Q: What does r2SCAN give for Bi1 Na2 Sb1 Se4 (space group P2/m, #10)?
A: The modulus of rigidity (G) is 24 GPa and the modulus of elasticity is 60 GPa.

Task: estimate the r2SCAN result for La2Pd6Si (space group R-3m).
Answer: modulus of rigidity (G) 35 GPa and modulus of elasticity 96 GPa

Q: What does r2SCAN give for HoZnPO (space group R-3m)?
A: The modulus of rigidity (G) is 64 GPa and the modulus of elasticity is 161 GPa.

Q: What does r2SCAN give for Zr4PdCuGe4P2S2 (space group P-4m2)?
A: The modulus of rigidity (G) is 84 GPa and the modulus of elasticity is 209 GPa.

Q: What does PBEsol give for Ca1 Na1 Nb1 O6 Ti1 (space group R3, #146)?
A: The modulus of rigidity (G) is 64 GPa and the modulus of elasticity is 166 GPa.

Task: estimate the r2SCAN result for beta-tantalum metal (space group P4_2/mnm, #136).
Answer: modulus of rigidity (G) 65 GPa and modulus of elasticity 178 GPa
Experiment gives Ta (P42/mnm) a Young's modulus of 188 GPa (film, nanoindentation). Experiment gives Ta (bcc, Im-3m) a shear modulus of 69.2 GPa.

Task: estimate the r2SCAN result for As1 Hf4 N4 Te1 (space group P2/m, #10).
Answer: modulus of rigidity (G) 73 GPa and modulus of elasticity 190 GPa

Q: What does r2SCAN+rVV10 give for the chromium hafnium oxide Cr2HfO8 (space group P-1, #2)?
A: The modulus of rigidity (G) is 17 GPa and the modulus of elasticity is 44 GPa.

Task: estimate the r2SCAN result for the Sc-Zr-Pd compound ScZrPd (space group P4/nmm, #129).
Answer: modulus of rigidity (G) 43 GPa and modulus of elasticity 114 GPa

Task: estimate the r2SCAN result for the erbium nickel phosphide ErNi4P2 (space group P4_2/mnm, #136).
Answer: modulus of rigidity (G) 86 GPa and modulus of elasticity 225 GPa

Task: estimate the r2SCAN result for LaVO3 (lanthanum vanadite) (space group Pnma, #62).
Answer: modulus of rigidity (G) 86 GPa and modulus of elasticity 223 GPa

Q: What does r2SCAN+rVV10 give for SiSe (silicon monoselenide) (space group P2_1/c, #14)?
A: The modulus of rigidity (G) is 19 GPa and the modulus of elasticity is 46 GPa.

Task: estimate the r2SCAN+rVV10 result for Sr3Sn2Se5 (space group P-1).
Answer: modulus of rigidity (G) 24 GPa and modulus of elasticity 61 GPa

Task: estimate the r2SCAN result for the praseodymium rhodium sulfide PrRhS3 (space group R-3, #148).
Answer: modulus of rigidity (G) 22 GPa and modulus of elasticity 62 GPa

Task: estimate the r2SCAN result for the Y-Ti-Al compound YTiAl (space group I4/mmm, #139).
Answer: modulus of rigidity (G) 35 GPa and modulus of elasticity 91 GPa

Task: estimate the r2SCAN result for ThMn12-type YFe12 (space group I4/mmm).
Answer: modulus of rigidity (G) 67 GPa and modulus of elasticity 174 GPa

Q: What does r2SCAN+rVV10 give for Cs2 Cu1 Rb1 S4 Se1 W1 (space group P2_1/m, #11)?
A: The modulus of rigidity (G) is 6 GPa and the modulus of elasticity is 16 GPa.

Q: What does r2SCAN give for Bi2 C6 Ti9 (space group P-31m, #162)?
A: The modulus of rigidity (G) is 60 GPa and the modulus of elasticity is 157 GPa.

Task: estimate the r2SCAN result for the copper nickel telluride Cu2Ni8Te9 (space group P4, #75).
Answer: modulus of rigidity (G) 14 GPa and modulus of elasticity 33 GPa

Q: What does r2SCAN give for arsenopyrite-type FeAsSe?
A: The modulus of rigidity (G) is 112 GPa and the modulus of elasticity is 263 GPa.

Task: estimate the r2SCAN result for Ta2OsIr4Pd (space group P4/mmm).
Answer: modulus of rigidity (G) 190 GPa and modulus of elasticity 479 GPa

Q: What does r2SCAN give for the yttrium hafnium nitride Y3Hf5N9 (space group Cm, #8)?
A: The modulus of rigidity (G) is 129 GPa and the modulus of elasticity is 318 GPa.

Q: What does r2SCAN+rVV10 give for the cadmium rhodium selenide CdRh2Se4 (space group Fd-3m, #227)?
A: The modulus of rigidity (G) is 30 GPa and the modulus of elasticity is 82 GPa.

Task: estimate the r2SCAN result for the Nb-Ir compound Nb3Ir (space group P4/mmm, #123).
Answer: modulus of rigidity (G) 68 GPa and modulus of elasticity 184 GPa